| Compound | Symmetry | System | Functional | Remark | Result | experimental value |
|---|---|---|---|---|---|---|
| Mo3Ru3AgAl | Pmm2 | - | HSE06 hybrid DFT | - | mean atomic volume 15 A^3/atom | - |
| hexagonal diamond silicon | P63/mmc | - | HSE06 hybrid DFT | - | lattice parameter a 3.830 angstrom; c 6.331 angstrom; density 2.319 g/cm³; mean nearest-neighbor separation 2.351 angstrom; d_min(Si–first shell) 2.351 angstrom; distance from silicon to the furthest atom in its first coordination sphere 2.369 angstrom | a = 3.8, c = 6.28 Å (Si(IV), hexagonal hP4, 293 K, metastable phase); Si (cubic, Fd-3m): density = 2300 kg/m³ |
| rhombohedral Cu3Se2 | R32 | +2.4% isotropic strain within the (0001) plane | AM05 | - | theoretical electronic band gap 0.0 eV | - |
| tetragonal CsIn2P | I41/amd | - | r2SCAN meta-GGA | - | average DOS within approximately ±0.2 eV of the Fermi level 0.665 states/eV per atom | - |
| Mn4S3Se | P3m1 | - | DFT (PBEsol) | - | theoretical electronic band gap 0.0 eV | - |
| Ge2Bi2Se5 | - | two-dimensional (2D) nanosheet, strained +1% along both in-plane axes | HSE06 hybrid DFT | doubtful: the cell may not be fully relaxed | theoretical electronic band gap 1.0 eV | - |
| TaZn3 | P-6m2 | - | DFT (PBEsol) | - | elastic modulus C13 72.71 GPa; elastic modulus C33 223.4 GPa; elastic modulus C44 62.57 GPa; VRH Poisson's ratio 0.354; speed of sound (longitudinal, polycrystalline) 4.106 km/s; aggregate shear-wave velocity VS 1.952 km/s | - |
| HfNb2Si2C5 | P3m1 | - | vdW-DF2 | - | average DOS within approximately ±0.2 eV of the Fermi level 0.390 states/eV per atom | - |
| cubic Sc2PdAg | Fm-3m | - | r²SCAN+SOC | - | average DOS within approximately ±0.2 eV of the Fermi level 0.718 states/eV per atom | - |
| monoclinic Mn5B2 | C2/c | in the unit cell of Mn5C2 | DFT (PBEsol) | - | average DOS within approximately ±0.4 eV of the Fermi level 1.052 states/eV per atom | - |
| K5PtAgO2 | P4/mmm | - | GAM | - | bulk modulus 20 GPa | - |
| rhombohedral GeAs2Te4 | R-3m | +1% biaxial strain in (0001), no Poisson relaxation | r²SCAN+rVV10 | - | theoretical smallest direct gap 0.310 eV | - |
| hexagonal TiAuGa | P-6m2 | - | AM05 | - | mean atomic volume 16 A^3/atom | - |
| Ba2Ir3Pt | C2/c | - | r2SCAN meta-GGA | - | average DOS within approximately ±0.4 eV of the Fermi level 0.812 states/eV per atom | - |
| trigonal Hf2NbSe2Te4 | P3m1 | - | M11-L | - | average DOS within approximately ±0.2 eV of the Fermi level 0.405 states/eV per atom | - |
| CsCl-type scandium phosphide | - | - | PET-OMat-S (machine-learned potential) | - | mean atomic volume 18 A^3/atom | ScP (Fm-3m): volume = 18.74 Å³/atom (diffraction) |
| Ag2Cu4Al | Imm2 | - | EAM (force field) | doubtful: it relaxed to a cell whose proportions differ from the given one's by over 8% | mean atomic volume 14 A^3/atom | - |
| trigonal Ti6C | P-31m | - | PET-OMAD-S (machine-learned potential) | - | mean atomic volume 15 A^3/atom | - |
| cubic Ca2CoPO6 | Fm-3m | - | MS-B86bl | - | average DOS within approximately ±0.2 eV of the Fermi level 0.391 states/eV per atom; spin polarization ratio near the Fermi energy -99.99 %; largest atomic spin magnetic moment 2.918 Bohr magnetons | - |
| B2 MgLa | Pm-3m | - | rVV10 | - | average DOS within approximately ±0.2 eV of the Fermi level 1.031 states/eV per atom; average Fermi velocity 3.516 10⁵ m/s; Voigt–Reuss–Hill shear modulus 21.51 GPa; VRH Young's modulus 53.95 GPa; elastic modulus C11 49.36 GPa; elastic modulus C12 30.16 GPa | - |
| Ca2LuCo7P3 | I-4m2 | - | DFT (PBEsol) | - | mean atomic volume 14 A^3/atom | - |
| rhombohedral ordered Cd0.8Zn0.2S | R3m | +0.8% isotropic strain within the (0001) plane | vdW-DF2 | - | orientationally averaged effective hole mass (harmonic average) 0.330 mₑ | - |
| Tl2PdF3Cl | Amm2 | - | r2SCAN meta-GGA | - | aggregate shear-wave velocity VS 1.156 km/s; Debye characteristic temperature from elastic data 138.3 K | - |
| Se3Te2 | Cc | +3.6% biaxial strain in the (001) plane | HSE06+D3(BJ) | - | theoretical smallest direct gap 1.799 eV | Te0.4Se0.6 (alloy, P3121): band gap = 1.25 eV (film, transmittance and reflectance) |